[hybrid DFT (HSE06)] rhombohedral cadmium metasilicate (R-3, #148): theoretical energy band gap = 4.2 eV [measured: CdSiO3 (P21/c): band gap 5.1 eV (powder, 10 K, synchrotron UV-VUV luminescence excitation edge)]
[hybrid DFT (HSE06)] triclinic Al2Li2SeS3 (P1, #1): theoretical energy band gap = 4.4 eV
[hybrid DFT (HSE06)] Pu2Rh2In (P4/mbm), +3% shear strain between [110] and [001]: theoretical energy band gap = 0.0 eV
[HSE12s] tetragonal GaFeO4 (I41md, #109), ε_biax = +1.6% in the (001) plane: theoretical energy band gap = 0.0 eV
[hybrid DFT (HSE06)] tetragonal HgMg2S2Te (I-4m2, #119): theoretical energy band gap = 1.9 eV
[PBE0] trigonal Sn2Pb3MgSe6 (P3m1, #156) (remark: doubtful): theoretical energy band gap = 0.9 eV
[DFT (PBEsol)] Sn2Ge5Se7 (R-3m), +3% biaxial strain in the (0001) plane, other dimensions held: theoretical energy band gap = 0.0 eV
[hybrid DFT (HSE06)] orthorhombic AlFeSi2 (Cmcm, #63), +4.5% [001] uniaxial strain: theoretical energy band gap = 0.0 eV